{"compound": "CoRuV₂Si₂", "space_group": "R3̄m, #166", "system": "(0001) plane strained biaxially by -1.5%, remaining dimensions unchanged", "method": "LAK", "mean density of states in a window of roughly ±0.2 eV centred on EF [states/eV per atom]": 0.816}
{"compound": "alpha-elemental tin", "space_group": "Fd3̄m, #227", "system": "under biaxial strain of -0.5% in the (001) plane", "method": "PBE", "mean density of states in a window of roughly ±0.2 eV centred on EF [states/eV per atom]": 0.084, "strain-induced change in total energy [meV atom⁻¹]": 0.358, "mean in-plane stress σ∥ (positive = tensile) [GPa]": -0.277}
{"compound": "SbVF8", "space_group": "C2/m", "method": "PBE", "remark": "doubtful", "mean density of states in a window of roughly ±0.2 eV centred on EF [states/eV per atom]": 0.109, "spin polarisation near the Fermi level [%]": 5.82}
{"compound": "Ga₂AsBi", "space_group": "P4̄m2, #115", "method": "PBEsol+D3(BJ)", "mean density of states in a window of roughly ±0.2 eV centred on EF [states/eV per atom]": 0.416}
{"compound": "MnP-type nickel monosilicide", "method": "PBEsol", "mean density of states in a window of roughly ±0.2 eV centred on EF [states/eV per atom]": 0.265, "melting point [K]": 1258, "measured": "melting point 1251 K (polycrystal, DTA)"}
{"compound": "NiCoFe₂", "space_group": "P4/mmm, #123", "system": "under biaxial strain of -0.75% in the (001) plane", "method": "LDA", "mean density of states in a window of roughly ±0.2 eV centred on EF [states/eV per atom]": 1.294, "average electron speed at the Fermi level [10⁵ m/s]": 2.215, "spin polarisation near the Fermi level [%]": -75.96, "largest single-site spin moment (m_max) [μ_B]": 2.659}
{"compound": "Cu₂AgIn", "space_group": "P3̄m1, #164", "method": "LDA", "remark": "doubtful", "mean density of states in a window of roughly ±0.2 eV centred on EF [states/eV per atom]": 0.280}
{"compound": "TaNbV2N4", "space_group": "Pmm2", "method": "PW91", "remark": "doubtful", "mean density of states in a window of roughly ±0.2 eV centred on EF [states/eV per atom]": 0.123}